At the HSE06 level, Pb6SiO8 [F-43m] shows a calculated lowest direct bandgap of 3.479 eV and a direction-averaged hole mass m_h (harmonic mean) of 1.630 m0. According to PBEsol, Rb₂MgMnF₆ [No. 123] (biaxially strained by +1% in the (001) plane) (remark: not the ground state) has a largest local magnetic moment (spin contribution) of 4.111 μB, an elastic strain energy of 1.069 meV per atom and a mean in-plane stress (negative in compression) of 1.255 GPa. At the MS0 level, Mn₅FePt₂Ni₈ [No. 2] (biaxially strained by -3% in the (001) plane) shows an electronic density of states near the Fermi level (within about 0.4 eV) of 0.808 states/eV per atom, a spin polarization near the Fermi level of 10.79 % and a largest local magnetic moment (spin contribution) of 3.459 μB. At the HSE06 level, CsNpCuS₃ [No. 63] (remark: doubtful) shows a calculated bandgap of 1.86 eV. According to PBEsol, Co₃Ga₂B₂ [No. 65] has a lowest optical phonon frequency at Γ (imaginary shown as negative) of 76.71 1/cm. According to PBEsol, Ba₂TiO₃F₂ [No. 129] has a calculated bandgap of 2.25 eV. According to r2SCAN, AlB₄Sb₃As₂ [No. 160] (+0.75% uniaxial deformation along [112̄0]) (remark: doubtful: the cells may differ in a second way, such as a distortion that only some of them made, so their differences needn't come from the stated change) has an electronic density of states near the Fermi level (within about 0.2 eV) of 0.228 states/eV per atom. According to r2SCAN, Bi₂Si₂O₇ [No. 227] has an E_form of -2.01 eV per atom. According to PBEsol, Co₃NiAl₆ [No. 38] has a volume of 12.2 Å3/atom. At the PET-OMAD-S (machine-learned potential) level, BaPtSi₃ [No. 107] (biaxially strained by -1.5% in the (001) plane) (remark: without LO-TO splitting) shows a top zone-centre optical mode of 342 1/cm. At the optB88-vdW level, pyrite-type platinum diphosphide shows a G_Hill of 118.5 GPa, a VRH Young's modulus of 287.9 GPa, an elastic tensor component C11 of 384.9 GPa, an elastic tensor component C12 of 59.21 GPa and an elastic tensor component C44 of 95.65 GPa. According to r2SCAN, NaNi₂In₂ [No. 12] (in the SrNi₂In₂ lattice) has an electronic density of states near the Fermi level (within about 0.2 eV) of 0.566 states/eV per atom, a G_Hill of 18.96 GPa, a VRH Young's modulus of 48.43 GPa, a Poisson's ratio from the Hill-averaged bulk and shear moduli of 0.277, a polycrystalline P-wave velocity of 3.270 km s⁻¹ and a v_t (polycrystal) of 1.815 km s⁻¹. According to rVV10, C₆H₈P₂O₄S [No. 11] has a volume of 12.7 Å3/atom. At the r2SCAN level, Sc₄Pt₂PdLi [No. 166] shows a calculated bandgap of 0.00 eV. According to HSEsol, V₂MoSe₄Te₂ [No. 187] has a calculated bandgap of 0.00 eV. According to HLE17, Co₃AgAl₄ [No. 123] has an electronic density of states near the Fermi level (within about 0.2 eV) of 0.513 states/eV per atom. At the BEEF-vdW level, PdIr₃Ge₂ [No. 187] shows an electronic density of states near the Fermi level (within about 0.2 eV) of 0.487 states/eV per atom. According to PBEsol, LiNbO3-type TiNiO₃ (remark: not the ground state) has a G_Hill of 77.05 GPa, a VRH Young's modulus of 205.7 GPa, an elastic tensor component C11 of 320.6 GPa, an elastic tensor component C12 of 156.1 GPa, an elastic tensor component C13 of 155.7 GPa and an elastic tensor component C33 of 293.6 GPa. According to PBEsol, TiMnO3 [R3c] (at 10 GPa) has a net magnetic moment μ of 0.00 μB per atom. At the GW (G₀W₀@r²SCAN) level, Sc₂PbZrO₆ [No. 146] shows an absorption edge at α = 10 μm⁻¹ of 4.811 eV, a reflectance (589 nm) of 14.52 %, a RI at 589 nm of 2.231, a 589 nm extinction coefficient of 0.000, a RI at 193 nm of 2.999 and a 193 nm extinction coefficient of 1.179. According to HSE06, YAuTe2 [R-3m] has a calculated bandgap of 0.66 eV. At the HSE06 level, Hf2TiCrN4 [Pmm2] (+1.6% biaxial strain in the (100) plane, other dimensions held) shows a largest local magnetic moment (spin contribution) of 3.118 μB. According to PBEsol, VNiSi [Pnma] (-2% biaxial strain in the (010) plane) has a volume of 11.7 Å3/atom. According to HSE06+D3, ZrPt₂S₆ [No. 12] (-1% uniaxial deformation along [010]) has a d_max from S to its first coordination shell of 2.564 Å and a mean transverse strain ε_trans of 0.299 %. According to HSE06, Hf₃Ta₂C₃N₂ [No. 139] has an E_form of -1.23 eV per atom. At the SCAN+rVV10 level, SrCoNiP₂ [No. 5] shows an electronic density of states near the Fermi level (within about 0.4 eV) of 0.548 states/eV per atom, a spin polarization near the Fermi level of 4.33 % and a largest local magnetic moment (spin contribution) of 1.149 μB. According to B3PW91, cinnabar cadmium telluride [No. 152] (+1.5% [112̄0]/[11̄00] shear strain) (remark: doubtful) has a calculated bandgap of 1.25 eV. Experimentally, unstrained CdTe (phase not stated) has a band gap of 1.5 eV (unstressed). At the PBE0 level, copper(II) metaarsenite (CuAs₂O₄) [No. 135] (biaxially strained by +1.5% in the (110) plane) shows a net magnetic moment μ of 0.14 μB per atom. Experiment gives unstrained CuAs2O4 (tetragonal trippkeite (schafarzikite type), P42/mbc) a saturation moment per atom of 0.15 μB (1.85 K, SQUID magnetization). According to r2SCAN, chromium disilicide (CrSi₂) [No. 123] (remark: not the ground state) has an elastic tensor component C12 of 64.71 GPa, an elastic tensor component C13 of 100.7 GPa, an elastic tensor component C33 of 361.2 GPa, an elastic tensor component C44 of 134.1 GPa, a largest local magnetic moment (spin contribution) of 1.946 μB and a Poisson's ratio from the Hill-averaged bulk and shear moduli of 0.218. As measured, CrSi2 (P6222) has a Poisson's ratio of 0.18. According to rVV10, vanadium(III) bromide (VBr₃) [No. 12] (magnetic moments reversed on every other (100) plane) has a volume of 26.8 Å3/atom. According to PBEsol, TiZr₂C₂ [No. 71] (biaxially strained by +2% in the (001) plane) has a volume of 14.5 Å3/atom. At the HSE06 level, Ti₃NbCu₂ [No. 123] shows a calculated bandgap of 0.00 eV.